Calculated properties

When Zr5Mo2 (space group I4/mmm, #139) is calculated with r²SCAN+rVV10, the volume is 20.6 Å³/atom. We ran PET-OMat-S (machine-learned potential) on Co3Zn2Pb (space group P-3m1, #164) and found that its volume is 13.5 Å³/atom. We ran PBEsol on MoSe3 (space group P21/c, #14) and found that its volume is 22.0 Å³/atom. When Ir3PtCu2 (space group P4mm, #99) is calculated with PBEsol, the volume is 13.4 Å³/atom. When scheelite-type YVO4 (space group I41/a) (+2.4% biaxial strain in the (100) plane) is calculated with HSE06, the volume is 12.1 Å³/atom. Experimentally, unstrained YVO4 (I41/amd) has a volume of 13.28 Å³/atom (diffraction). When Cd3PdGa3Sn2 (space group P-62m, #189) is calculated with PET-MAD-S 1.6 (machine-learned potential), the volume is 21.2 Å³/atom. We ran WC on Mg4IrPtAl2 (space group P-6m2, #187) and found that its volume is 17.6 Å³/atom. When Ca4Hf3O10 (space group I4/mmm, #139) is calculated with MACE-MPA-0 (machine-learned potential), the volume is 14.0 Å³/atom. We ran PBEsol on YSc5SiSe3S2 (space group Cm, #8) and found that its volume is 19.5 Å³/atom. We ran r²SCAN+rVV10 on ZnSnSeTe (space group P3m1, #156) and found that its volume is 29.3 Å³/atom. When BaCo2Si (space group P63/mmc, #194) ((0001)-plane biaxial strain: -3.6%) is calculated with PBEsol, the volume is 18.3 Å³/atom. When Hf2Sn3S4Se6 (space group P3m1, #156) ((0001)-plane biaxial strain: -1.5%) is calculated with PET-OMat-S+D3(BJ) (machine-learned potential), the volume is 23.5 Å³/atom.